compound & symmetry & case & theory & remark & result & lab value \\
\hline
SnO & - & two-dimensional (2D) nanosheet, uniaxial strain of +3% parallel to the shortest primitive vector & DFT-PBEsol & - & hole effective mass (harmonic mean over directions) 2.744 m_0; energy relative to the unstrained structure -0.482 meV/atom; σ$_{2D}$ (uniaxial, tensile positive) -0.143 N/m & - \\
2H-AlCuO$_{2}$ & - & - & DFT-PBE & doubtful & hole effective mass (harmonic mean over directions) 4.934 m_0 & AlCuO2 (delafossite 3R, R-3m): hole mass 0.9 m_e (single crystal, in the basal plane, 300 K, ARPES) \\
NaLiC2 & Imm2 & +3% biaxial strain in the (010) plane, other dimensions held & DFT-PBE & doubtful & hole effective mass (harmonic mean over directions) 2.051 m_0 & - \\
Lu$_{2}$YLaO$_{6}$ & Pm, No. 6 & uniaxial strain ε = +2% along [100] & DFT-r2SCAN & - & hole effective mass (harmonic mean over directions) 1.156 m_0; energy relative to the unstrained structure 1.914 meV/atom; tension-positive uniaxial stress 2.560 GPa & - \\
TiAl$_{2}$SrO$_{6}$ & P4/mmm, No. 123 & in the unit cell of SrAl$_{2}$ZrO$_{6}$ & DFT-PBE & - & hole effective mass (harmonic mean over directions) 0.636 m_0 & - \\
SnSi$_{3}$C$_{4}$ & P$\bar{4}$3m, No. 215 & (111) plane strained biaxially by +0.5% & mBJ+SOC & - & hole effective mass (harmonic mean over directions) 0.723 m_0 & - \\
Na$_{2}$H$_{3}$CO$_{4}$F & P2$_{1}$/m, No. 11 & (010) plane strained biaxially by -1% & PBE+D3(BJ) & doubtful & hole effective mass (harmonic mean over directions) 5.400 m_0 & - \\
AlGaInSb$_{3}$ & Cm, No. 8 & - & DFT-r2SCAN & - & hole effective mass (harmonic mean over directions) 0.104 m_0 & - \\
rutile TiO$_{2}$ & - & - & PW91 & - & hole effective mass (harmonic mean over directions) 3.563 m_0 & TiO2 (anatase, I41/amd): hole mass 0.8 m_e (298 K) \\
KSrCO3F & P-6m2 & - & GLLB-SC & doubtful & hole effective mass (harmonic mean over directions) 2.805 m_0 & - \\
Mg3HgO4 & Cm & - & DFT-PBEsol & doubtful & hole effective mass (harmonic mean over directions) 2.513 m_0 & - \\
HfTiO4 & P21 & - & DFT-PBE & doubtful & hole effective mass (harmonic mean over directions) 3.027 m_0 & - \\